compound, symmetry, system, method, remark, volume [Å³ per atom], observed
CaF2-type NiSi₂, -, -, SevenNet-0 (machine-learned potential), -, 13, volume = 13.17 Å³/atom (diffraction)
NiPdFe₆, #123, -4.5% (001) biaxial strain, DFT (PBEsol), -, 12, -
NiPtSi₂, #4, +3% (001) biaxial strain, DFT (PBE), -, 14, -
hcp Ni, #194, -, DFT-LDA, -, 10, Ni (Fm-3m): volume = 10.94 Å³/atom (diffraction)
YLa₃C, #221, -, PET-MAD-S 1.6 (machine-learned potential), -, 30, -
RuO₄, #15, -1.5% (100) biaxial strain, PET-MAD-S 1.6+D3(BJ) (machine-learned potential), -, 15, -
cubic ReO₃, -, -, optB88-vdW, -, 13, volume = 13.02 Å³/atom (diffraction)
WMo, Cmmm, +1.6% biaxial strain in the (100) plane, DFT-LDA, -, 16, -
2H-GaCuO₂, #194, -1% (0001) biaxial strain, PET-MAD-S 1.6 (machine-learned potential), -, 11, unstrained GaCuO2 (R-3m): volume = 11.32 Å³/atom (diffraction)
Al₂Zr₃Hf₃N₂, #38, +3.6% (100) biaxial strain, PET-OMat-S (machine-learned potential), -, 18, -
Pd, -, -, r2SCAN meta-GGA, -, 15, volume = 14.71 Å³/atom (diffraction)
Y2MnFeO6, P-6m2, -, PET-OMat-S (machine-learned potential), not the ground state, 13, -
Pb₂SnSr, #123, external pressure of 1.5 GPa, PBE+D3(BJ), -, 29, -
B₄NPSb₂, #160, -, MACE-MPA-0 (machine-learned potential), -, 13, -
rock-salt InN, -, -, DFT (PBEsol), -, 12, InN (P63mc): volume = 15.39 Å³/atom (diffraction)
Cu₂EuP₄, #70, -, PBE+U, -, 18, -